First-principles data

Q: What does HSE06 give for Sn3Ge5Si2O20 (space group Cmm2, No. 35)?
A: The theoretical bandgap is 3.6 eV.

Task: estimate the DD-r2SCANH with spin-orbit coupling result for Al2MgGeN4 (space group Pmn21, No. 31).
Answer: theoretical bandgap 5.8 eV

Q: What does HSE06 give for WB2S4 (space group R3m, No. 160)?
A: The theoretical bandgap is 2.1 eV.

Q: What does r2SCAN give for lithium titanium oxide (LiTiO2) (space group Fd-3m, No. 227) (spin-paired calculation)?
A: The theoretical bandgap is 0.0 eV.

Q: What does HSE06+D3 give for InSbSe3 (space group Pnma, No. 62)?
A: The theoretical bandgap is 1.5 eV.
In the lab, InSbSe3 (Pnma) shows a band gap of 0.92 eV (optical measurement).

Q: What does DD-RSH-CAM with spin-orbit coupling give for wurtzite beryllium telluride?
A: The theoretical bandgap is 2.8 eV.
In experiments on BeTe (F-43m), the band gap is 2.8 eV.

Q: What does GW (G₀W₀@r2SCAN) give for Mg2TeSe (space group P63/mmc, No. 194) (start: r²SCAN)?
A: The theoretical bandgap is 2.3 eV.

Task: estimate the r2SCAN+U result for rubidium chromium vanadium oxide (RbCrV3O8) (space group Cm, No. 8).
Answer: theoretical bandgap 0.9 eV

Q: What does HSE06 give for Zr2O3S (space group Pca21)?
A: The theoretical bandgap is 2.8 eV.

Task: estimate the HSE06+D3 result for Ge2As2TeSe4 (space group P-3m1, No. 164).
Answer: theoretical bandgap 0.5 eV

Task: estimate the HSE06 result for antimony(III) sulfide (space group R-3m, No. 166).
Answer: theoretical bandgap 0.7 eV
In the lab, Sb2S3 (orthorhombic) shows a band gap of 1.7 eV (0 K, approximate).

Q: What does HSE06 give for NaGa3Se2O8F6 (space group R-3m, No. 166)?
A: The theoretical bandgap is 5.5 eV.